Formula	Symmetry	Functional	Result	measured
Ta2AlC MAX phase	P6_3/mmc, hexagonal	optB86b-vdW	length of lattice vector a 3.082 angstrom; lattice constant c 13.898 angstrom	a = 3.07, c = 13.8 Å (MAX phase)
Zn3In2S6	P3m1, trigonal	DFT (LDA)	length of lattice vector a 3.805 angstrom; lattice constant c 17.922 angstrom	a = 3.87, c = 18.9 Å (diffraction)
filled skutterudite CeFe4P12	Im-3, cubic	vdW-DF2	length of lattice vector a 8.056 angstrom	a = 7.792 Å (filled skutterudite, X-ray diffraction)
Ag4V2O7	Pbca	r2SCAN+rVV10	length of lattice vector a 10.867 angstrom; lattice constant b 13.582 angstrom; lattice constant c 18.533 angstrom	-
orthorhombic LuFeO3	Pnma	optB88-vdW	length of lattice vector a 5.602 angstrom; lattice constant b 7.566 angstrom; lattice constant c 5.193 angstrom	a = 5.547, b = 7.565, c = 5.213 Å (diffraction, on the paper's own axes)
LaCuOS	P4/nmm	r2SCAN+rVV10	length of lattice vector a 3.966 angstrom; lattice constant c 8.466 angstrom	a = 3.996, c = 8.517 Å (powder, X-ray diffraction)
WOCl4	I4, tetragonal	optB86b-vdW	length of lattice vector a 8.462 angstrom; lattice constant c 3.896 angstrom	a = 8.48, c = 3.995 Å (crystal structure determination)
Ir	-	optB88-vdW	length of lattice vector a 3.880 angstrom	a = 3.84 Å (fcc, 298 K)
Na3Li(SO4)2·6H2O	R3c, rhombohedral	BEEF-vdW	length of lattice vector a 8.590 angstrom; lattice constant c 30.803 angstrom	a = 8.44, c = 30.19 Å
mullite-type Bi2Ga4O9	-	PBE0	length of lattice vector a 7.987 angstrom; lattice constant b 8.318 angstrom; lattice constant c 5.912 angstrom	a = 7.46, b = 8.058, c = 5.747 Å (293 K, diffraction, on the paper's own axes)
vacancy-ordered double perovskite Rb2TeBr6	Fm-3m, cubic	HSE06+D3	length of lattice vector a 10.613 angstrom	a = 10.713 Å (X-ray diffraction)
montebrasite (LiAl(PO4)(OH))	-	DFT (LDA)	length of lattice vector a 4.962 angstrom; lattice constant b 5.150 angstrom; lattice constant c 6.944 angstrom; α 106.35 degrees; angle between the a and c axes 109.16 degrees; interaxial angle gamma 98.21 degrees	a = 5.18, b = 7.15, c = 5.04 Å (triclinic montebrasite, structure determination from earlier work, on the paper's own axes)
PdPb2	I4/mcm, tetragonal	MS2	length of lattice vector a 6.872 angstrom; lattice constant c 5.776 angstrom	a = 6.849, c = 5.833 Å (CuAl2 type, X-ray diffraction)
Hg2SO4	P2/c, monoclinic	BEEF-vdW	length of lattice vector a 6.345 angstrom; lattice constant b 4.749 angstrom; lattice constant c 8.865 angstrom; angle between the a and c axes 92.97 degrees	a = 6.277, b = 4.429, c = 8.36 Å (single crystal, 295 K, single-crystal X-ray diffraction, on the paper's own axes)
GdPd	Cmcm, orthorhombic	revPBE+D3	length of lattice vector a 3.655 angstrom; lattice constant b 10.516 angstrom; lattice constant c 4.522 angstrom	a = 3.736, b = 10.55, c = 4.548 Å (diffraction, on the paper's own axes)
CsCl-type TmZn	-	HSE06+D3	length of lattice vector a 3.456 angstrom	a = 3.516 Å (CsCl type, 298 K)
NaCl-type TmAs	-	DFT-PBE	length of lattice vector a 5.738 angstrom	a = 5.719 Å (NaCl structure)
CsCuZrS3	Cmcm	DFT-HSE06	length of lattice vector a 3.792 angstrom; lattice constant b 15.547 angstrom; lattice constant c 9.845 angstrom	a = 3.781 Å (single crystal, 293 K, single-crystal X-ray diffraction, on the paper's own axes)
PrAlO3	R-3c	r2SCAN+D3	length of lattice vector a 5.336 angstrom; lattice constant c 12.957 angstrom	a = 5.334, c = 12.97 Å
Zr2SnC MAX phase	-	revPBE+D3	length of lattice vector a 3.318 angstrom; lattice constant c 14.574 angstrom	a = 3.358, c = 14.57 Å (211 MAX phase)
GaBr3	P2_1/c, monoclinic	DFT (LDA)	length of lattice vector a 8.583 angstrom; lattice constant b 5.358 angstrom; lattice constant c 10.546 angstrom; angle between the a and c axes 107.53 degrees	-
AlB2-type ScB2	P6/mmm	r2SCAN+D3	length of lattice vector a 3.130 angstrom; lattice constant c 3.508 angstrom	a = 3.146, c = 3.518 Å (hexagonal)
NdTe2	P4/nmm, tetragonal	BEEF-vdW	length of lattice vector a 4.555 angstrom; lattice constant c 9.169 angstrom	a = 4.413, c = 9.026 Å (diffraction)
Cs2CO3	P21/c	DFT-r2SCAN	length of lattice vector a 6.108 angstrom; lattice constant b 10.110 angstrom; lattice constant c 8.315 angstrom; angle between the a and c axes 97.11 degrees	-